{"compound": "Tl6SiGeF14", "space_group": "No. 65", "method": "PBEsol", "formation energy [eV atom⁻¹]": -2.29}
{"compound": "(100) BiNaS2 surface", "space_group": "No. 43", "system": "8.1 Å thin film", "method": "revTPSS", "CBM depth below vacuum [eV]": 3.00}
{"compound": "CsICl2", "space_group": "No. 166", "system": "neutral Cl_{i} center, supercell of 32 atoms", "method": "PBE+D4", "net spin magnetic moment per cell [Bohr magnetons]": 1, "maximum site-projected spin moment [Bohr magnetons]": 0.338}
{"compound": "V2O5", "system": "(010) film, about 12 Å thick, with Se for the outermost O", "method": "PBEsol", "IP [eV]": 6.12}
{"compound": "(001) Ni3Pt surface", "space_group": "No. 15", "system": "7.3 Å thin film", "method": "RPBE", "magnetic moment per atom [μB/atom]": 0.63}
{"compound": "AlGa2PAs2", "space_group": "No. 119", "method": "PET-OMat-S (machine-learned potential)", "softest optical mode frequency at q = 0 (negative if unstable) [cm⁻¹]": 78.76}
{"compound": "Mo4SSeTe6", "space_group": "No. 6", "system": "Fe_{Mo} center (site 1 of 4), substituted fraction x = 1/8", "method": "LDA", "net spin magnetic moment per cell [Bohr magnetons]": 2, "maximum site-projected spin moment [Bohr magnetons]": 2.274}
{"compound": "ordered Sn0.5Ge0.5", "space_group": "No. 45", "method": "PBE", "volume [Å^3/atom]": 27.8}
{"compound": "Ga3YN4", "space_group": "No. 156", "system": "Ge_{N} center (site 1 of 4), x_Ge = 25%", "method": "HSE06", "remark": "doubtful: the k-mesh, or the interpolation on it, may be too coarse", "net spin magnetic moment per cell [Bohr magnetons]": 0.040, "maximum site-projected spin moment [Bohr magnetons]": 0.034}
{"compound": "Sb2SeTe2", "space_group": "No. 160", "system": "2D sheet, 1 monolayer", "method": "r²SCAN+rVV10", "calculated electronic band gap [eV]": 0.94, "measured": "bulk Sb2SeTe2 (R-3m): band gap 0.34 eV (296 K, optical transmission)"}
{"compound": "(111) Cr surface", "space_group": "No. 229", "system": "5.7 Å thin film", "method": "r²SCAN+rVV10", "remark": "doubtful", "surface energy per unit area [J/m^2]": 4.17, "measured": "Cr (Im-3m): mean surface energy 2.3 J/m² (solid at melting point)"}
{"compound": "Be3MgO4", "space_group": "No. 8", "method": "PBE", "volume [Å^3/atom]": 8.3}
{"compound": "(001) rutile TiO2 surface", "space_group": "No. 136", "system": "5.9 Å thin film", "method": "PBEsol", "calculated electronic band gap [eV]": 2.73, "measured": "bulk TiO2 (rutile, P42/mnm): band gap 3.1 eV"}
{"compound": "ordered In0.5Ga0.5O", "space_group": "No. 156", "system": "2D sheet, 1 monolayer", "method": "PBE+D3(BJ)", "average DOS within approximately ±0.2 eV of the Fermi level [states/eV per atom]": 0.126}
{"compound": "HfTaCrN3", "space_group": "Imm2", "system": "(010) surface, 4.4 Å film", "method": "PBEsol", "average DOS within approximately ±0.2 eV of the Fermi level [states/eV per atom]": 0.326, "spin polarization near E_F [%]": -30.45, "maximum site-projected spin moment [Bohr magnetons]": 2.274}
{"compound": "(111) fluorite-type NiSi2 surface", "system": "6.2 Å thin film", "method": "PBE", "remark": "doubtful: it includes the strain energy of another functional's geometry", "surface energy per unit area [J/m^2]": 1.03}
{"compound": "Ti4C3N", "space_group": "R-3m", "system": "neutral C vacancy (site 2 of 2), 32-atom cell", "method": "PBEsol", "average DOS within approximately ±0.4 eV of the Fermi level [states/eV per atom]": 0.280}
{"compound": "WNbO4", "space_group": "No. 187", "system": "Bi_{Nb} center, substituted fraction x = 1/4", "method": "PBE+D3(BJ)", "mean distance between the dopant and its 6 nearest neighbours [Å]": 2.584, "relative change in mean atomic volume [%]": 11.26}
{"compound": "(010) BaN2 surface", "space_group": "No. 15", "system": "4.4 Å thin film", "method": "PBE", "E_vac − E_F [eV]": 1.58}
{"compound": "BiSb", "space_group": "P21/m", "system": "(010) surface, 6.7 Å film", "method": "PBE", "calculated electronic band gap [eV]": 0.21}
{"compound": "InRh4Hf2Li", "space_group": "No. 166", "system": "neutral Hf_{Li} center, supercell of 32 atoms", "method": "PBEsol", "remark": "doubtful", "average DOS within approximately ±0.4 eV of the Fermi level [states/eV per atom]": 0.429}
{"compound": "(11-20) Al4CoRu surface", "space_group": "No. 166", "system": "8.1 Å thin film", "method": "PBE", "average DOS within approximately ±0.2 eV of the Fermi level [states/eV per atom]": 0.609}
{"compound": "NaCl", "system": "(001) film, about 14 Å thick, with Li for the outermost Na", "method": "LDA", "IP [eV]": 7.13}
{"compound": "W2NbTaSe8", "space_group": "No. 25", "method": "r²SCAN+D3(BJ)", "average DOS within approximately ±0.4 eV of the Fermi level [states/eV per atom]": 0.332}